| Compound | Space group | Case | measured | Method | Remark | Calculated smallest valence-to-conduction band gap at the same k-point [eV] |
|---|---|---|---|---|---|---|
| MoTe2 | P-6m2 | isolated sheet, N = 2 layers | bulk MoTe2 (P63/mmc): smallest direct gap 1.06 eV (spectroscopic ellipsometry) | rVV10 | - | 0.988 |
| RaSb2O6 | P-31m | - | - | DFT (PBEsol) | - | 3.016 |
| MgCu2Se2 | R-3m | (11-20) surface, 11.7 Å thick | - | HSE06 hybrid DFT | - | 1.581 |
| TaMnFeSn | F-43m | - | - | r2SCAN+rVV10 | - | 0.633 |
| La5As4Bi | R-3m | (11-20) surface, 4.4 Å film | - | HSE06 hybrid DFT | - | 1.377 |
| Cu2SiSeTe2 | Cmc21 | (010) surface, 3.5 Å film | - | HSEsol | - | 2.134 |
| CuNbO3 | P-1 | (010) surface, 13.5 Å thick | bulk CuNbO3 (C2/m): smallest direct gap 2.09 eV (powder, diffuse reflectance) | HSE06 hybrid DFT | - | 2.326 |
| V2Ru3Ge2 | R3m | (11-20) surface, 10.4 Å thick | - | HISS | doubtful | 0.394 |
| FrAsSe3 | P21 | (100) surface, 19.8 Å thick | - | rMS-RPBEl | - | 1.000 |
| ordered Hg0.5Zn0.5Se0.5Te0.5 | Pmn21 | (100) surface, 8.5 Å thick | - | r2SCAN+SOC | - | 1.379 |
| LiN3 | R-3m | - | - | r2SCAN meta-GGA | - | 4.550 |
| YbH2O2Cl | P21/m | (010) surface, 5.3 Å film | - | HSE06 hybrid DFT | doubtful; 4f levels left out | 5.841 |